DFT results

| formula | symmetry | case | measured | method | remark | result |
|---|---|---|---|---|---|---|
| tetragonal Co6HfSn | P4/mmm | - | - | PET-OMat-S (machine-learned potential) | - | shear modulus (Hill average) 54.14 GPa; Young's modulus (Hill average) 144.9 GPa; elastic constant C11 175.4 GPa; elastic constant C12 132.8 GPa; elastic constant C13 134.5 GPa; elastic constant C33 190.3 GPa |
| triclinic C4H8N10S8 | P-1 | - | - | rVV10 | - | shear modulus (Hill average) 8.29 GPa; Young's modulus (Hill average) 22.00 GPa; Poisson's ratio (Hill average) 0.327 |
| rhombohedral indium antimonide (InSb) | R-3m | - | InSb (F-43m): shear modulus 22.1 GPa (isotropic average of measured elastic constants), Poisson's ratio 0.298 (isotropic average of measured elastic constants), longitudinal speed of sound 3.7 km/s, transverse speed of sound 1.91 km/s (293 K); InSb (zincblende, F-43m): Young's modulus 61.9 GPa (isotropic polycrystal average), Debye temperature 202.5 K (from elastic constants, referred to 0 K) | PET-MAD-S 1.6 (machine-learned potential) | - | shear modulus (Hill average) 26.16 GPa; Young's modulus (Hill average) 66.95 GPa; Poisson's ratio (Hill average) 0.280; longitudinal speed of sound in a polycrystal 3.496 km/s; transverse speed of sound in a polycrystal 1.934 km/s; elastic Debye temperature 211.0 K |
| monoclinic FeTe4Ti2 | C2/m | - | - | PET-OMat-S (machine-learned potential) | - | shear modulus (Hill average) 31.76 GPa; Young's modulus (Hill average) 75.27 GPa; Poisson's ratio (Hill average) 0.185; longitudinal speed of sound in a polycrystal 3.507 km/s; transverse speed of sound in a polycrystal 2.180 km/s; elastic Debye temperature 249.8 K |
| CePtSi | P63/mmc | on the lattice of CeNiSi | - | SevenNet-0 (machine-learned potential) | - | shear modulus (Hill average) 25.41 GPa; Young's modulus (Hill average) 72.66 GPa; elastic constant C11 256.9 GPa; elastic constant C12 230.9 GPa; elastic constant C13 134.4 GPa; elastic constant C33 162.8 GPa |
| orthorhombic PtRuW2 | Pmmm | - | - | MACE-MPA-0 (machine-learned potential) | - | shear modulus (Hill average) 152.5 GPa; Young's modulus (Hill average) 392.4 GPa; Poisson's ratio (Hill average) 0.286; longitudinal speed of sound in a polycrystal 5.327 km/s; transverse speed of sound in a polycrystal 2.915 km/s; elastic Debye temperature 389.4 K |
| K2BrI | P4/mmm | - | - | PET-OMat-S (machine-learned potential) | - | shear modulus (Hill average) 6.35 GPa; Young's modulus (Hill average) 16.09 GPa; elastic constant C11 19.65 GPa; elastic constant C12 10.72 GPa; elastic constant C13 4.24 GPa; elastic constant C33 26.06 GPa |
| rhombohedral Bi6FeO12 | R-3 | - | - | CHGNet 0.3.0 (machine-learned potential) | - | shear modulus (Hill average) 23.72 GPa; Young's modulus (Hill average) 56.15 GPa; elastic constant C11 108.5 GPa; elastic constant C12 52.33 GPa; elastic constant C13 7.21 GPa; elastic constant C33 19.92 GPa |
| monoclinic bromine (Br) | P21/c | - | - | rev-vdW-DF2 | - | shear modulus (Hill average) 8.31 GPa; Young's modulus (Hill average) 20.83 GPa; Poisson's ratio (Hill average) 0.253 |
| trigonal Cd4STe3 | P3m1 | - | - | r2SCAN meta-GGA | - | shear modulus (Hill average) 14.01 GPa; Young's modulus (Hill average) 37.94 GPa; elastic constant C11 62.28 GPa; elastic constant C12 35.33 GPa; elastic constant C13 29.94 GPa |
| triclinic HgPbSe2Te2Zn2 | P1 | - | - | MACE-MPA-0 (machine-learned potential) | - | shear modulus (Hill average) 8.40 GPa; Young's modulus (Hill average) 22.61 GPa; Poisson's ratio (Hill average) 0.346; longitudinal speed of sound in a polycrystal 2.389 km/s; transverse speed of sound in a polycrystal 1.158 km/s; elastic Debye temperature 122.6 K |
| Co3Zn | R-3m | - | - | PET-OMat-S (machine-learned potential) | - | shear modulus (Hill average) 67.00 GPa; Young's modulus (Hill average) 174.8 GPa; elastic constant C11 272.6 GPa; elastic constant C12 104.0 GPa; elastic constant C13 78.35 GPa; elastic constant C33 277.9 GPa |
| bcc iron | Im-3m | - | shear modulus 82 GPa (polycrystal, electrolytic), Young's modulus 211 GPa (electrolytic iron), C11 237 GPa (α, bcc, single crystal, 298 K), C12 140 GPa (α, 298 K), C44 116.4 GPa (bcc, single crystal, 298 K), Poisson's ratio 0.291 (treated as isotropic solid) | EAM (force field) | - | shear modulus (Hill average) 80.37 GPa; Young's modulus (Hill average) 207.7 GPa; elastic constant C11 227.7 GPa; elastic constant C12 135.7 GPa; elastic constant C44 116.8 GPa; Poisson's ratio (Hill average) 0.292 |
| tetragonal BaIn6Si2 | P4/mmm | - | - | PET-OMAD-S (machine-learned potential) | - | shear modulus (Hill average) 8.10 GPa; Young's modulus (Hill average) 22.87 GPa; elastic constant C11 49.26 GPa; elastic constant C12 42.17 GPa; elastic constant C13 39.18 GPa; elastic constant C33 48.24 GPa |
| tetragonal Ge2MnVZr2 | P-4m2 | - | - | MACE-MPA-0 (machine-learned potential) | - | shear modulus (Hill average) 68.36 GPa; Young's modulus (Hill average) 175.7 GPa; elastic constant C11 177.8 GPa; elastic constant C12 117.8 GPa; elastic constant C13 86.93 GPa; elastic constant C33 300.6 GPa |
| MnCo2Al3 | P4/mmm | - | - | SevenNet-l3i5 (machine-learned potential) | - | shear modulus (Hill average) 76.38 GPa; Young's modulus (Hill average) 201.1 GPa; elastic constant C11 262.3 GPa; elastic constant C12 140.1 GPa; elastic constant C13 161.0 GPa; elastic constant C33 204.6 GPa |
| orthorhombic Au2BaMgZn | F222 | F222 ordered phase | - | PET-OMat-S (machine-learned potential) | - | shear modulus (Hill average) 13.84 GPa; Young's modulus (Hill average) 37.80 GPa; highest zone-centre vibration of the computed cell 237.5 cm⁻¹; energy relative to the I-4m2 order 3.079 meV/atom; Poisson's ratio (Hill average) 0.365; longitudinal speed of sound in a polycrystal 2.800 km/s |
| orthorhombic CoNiPd4 | Amm2 | - | - | PET-OMat-S (machine-learned potential) | - | shear modulus (Hill average) 46.45 GPa; Young's modulus (Hill average) 127.3 GPa; Poisson's ratio (Hill average) 0.370; longitudinal speed of sound in a polycrystal 4.588 km/s; transverse speed of sound in a polycrystal 2.083 km/s; elastic Debye temperature 289.8 K |
| CaAuZn3 | I4mm | - | - | PET-OMat-S (machine-learned potential) | - | shear modulus (Hill average) 12.53 GPa; Young's modulus (Hill average) 35.10 GPa; elastic constant C11 62.86 GPa; elastic constant C12 51.18 GPa; elastic constant C13 58.32 GPa; elastic constant C33 85.77 GPa |
| Ag2CuIn | P3m1 | - | - | PET-MAD-S 1.6 (machine-learned potential) | - | shear modulus (Hill average) 26.93 GPa; Young's modulus (Hill average) 72.84 GPa; elastic constant C11 105.7 GPa; elastic constant C12 67.03 GPa; elastic constant C13 62.57 GPa; elastic constant C33 152.0 GPa |
| tetragonal B2Co2Fe | P4/mbm | - | - | SevenNet-0 (machine-learned potential) | - | shear modulus (Hill average) 76.63 GPa; Young's modulus (Hill average) 209.9 GPa; elastic constant C11 366.8 GPa; elastic constant C12 246.6 GPa; elastic constant C13 242.8 GPa; elastic constant C33 270.0 GPa |
| orthorhombic CaLaNi2Si4 | Amm2 | - | - | PET-OMat-S (machine-learned potential) | - | shear modulus (Hill average) 55.18 GPa; Young's modulus (Hill average) 139.5 GPa; Poisson's ratio (Hill average) 0.264; longitudinal speed of sound in a polycrystal 5.959 km/s; transverse speed of sound in a polycrystal 3.374 km/s; elastic Debye temperature 430.2 K |
| monoclinic C2Sc2Ti | C2/m | - | - | PET-OMat-S (machine-learned potential) | - | shear modulus (Hill average) 78.41 GPa; Young's modulus (Hill average) 192.7 GPa; Poisson's ratio (Hill average) 0.229; longitudinal speed of sound in a polycrystal 7.785 km/s; transverse speed of sound in a polycrystal 4.617 km/s; elastic Debye temperature 622.7 K |
| tetragonal AlAuZn2 | P4/mmm | - | - | DFT (PBEsol) | - | shear modulus (Hill average) 16.19 GPa; Young's modulus (Hill average) 46.24 GPa; elastic constant C11 149.2 GPa; elastic constant C12 95.31 GPa; elastic constant C13 80.85 GPa; elastic constant C33 153.7 GPa |
| monoclinic AgLi5O4 | C2/m | - | - | SevenNet-l3i5 (machine-learned potential) | - | shear modulus (Hill average) 36.50 GPa; Young's modulus (Hill average) 93.15 GPa; Poisson's ratio (Hill average) 0.276; longitudinal speed of sound in a polycrystal 6.053 km/s; transverse speed of sound in a polycrystal 3.366 km/s; elastic Debye temperature 507.3 K |
| orthorhombic As3B3Ga2Sb2 | Imm2 | - | - | PET-OMat-S (machine-learned potential) | - | shear modulus (Hill average) 34.05 GPa; Young's modulus (Hill average) 89.51 GPa; Poisson's ratio (Hill average) 0.315; Vickers hardness (empirical estimate) 5.141 GPa; longitudinal speed of sound in a polycrystal 4.801 km/s; transverse speed of sound in a polycrystal 2.497 km/s |
| monoclinic CdCs4Ge2Zn | C2/m | - | - | MACE-MPA-0 (machine-learned potential) | - | shear modulus (Hill average) 4.01 GPa; Young's modulus (Hill average) 10.69 GPa; Poisson's ratio (Hill average) 0.333; longitudinal speed of sound in a polycrystal 1.930 km/s; transverse speed of sound in a polycrystal 0.966 km/s; elastic Debye temperature 93.33 K |
| HfIrSn | Pnma | - | - | PET-OMat-S (machine-learned potential) | - | shear modulus (Hill average) 37.26 GPa; Young's modulus (Hill average) 100.6 GPa; energy relative to the P-62m structure 178.3 meV/atom; Poisson's ratio (Hill average) 0.351; longitudinal speed of sound in a polycrystal 3.438 km/s; transverse speed of sound in a polycrystal 1.649 km/s |
| monoclinic FeNb5 | C2/m | - | - | SevenNet-l3i5 (machine-learned potential) | - | shear modulus (Hill average) 23.12 GPa; Young's modulus (Hill average) 66.49 GPa; Poisson's ratio (Hill average) 0.438; longitudinal speed of sound in a polycrystal 5.006 km/s; transverse speed of sound in a polycrystal 1.665 km/s; elastic Debye temperature 218.2 K |
| orthorhombic PtRu4 | Immm | - | - | PET-OMat-S (machine-learned potential) | - | shear modulus (Hill average) 164.0 GPa; Young's modulus (Hill average) 411.4 GPa; Poisson's ratio (Hill average) 0.254; longitudinal speed of sound in a polycrystal 5.950 km/s; transverse speed of sound in a polycrystal 3.415 km/s; elastic Debye temperature 466.8 K |
| trigonal CdS2Sn | P-3m1 | fixed SnHgS2 cell | - | PET-OMat-S (machine-learned potential) | doubtful: it relaxed to a cell whose proportions differ from the given one's by over 8% | shear modulus (Hill average) 6.81 GPa; Young's modulus (Hill average) 17.32 GPa; elastic constant C11 63.57 GPa; elastic constant C12 19.37 GPa; elastic constant C13 0.99 GPa; elastic constant C33 6.30 GPa |
| tetragonal calcium tellurate (CaTeO4) | I41/a | - | - | r2SCAN meta-GGA | - | shear modulus (Hill average) 41.41 GPa; Young's modulus (Hill average) 107.2 GPa; elastic constant C11 164.9 GPa; elastic constant C12 74.41 GPa; elastic constant C13 45.02 GPa |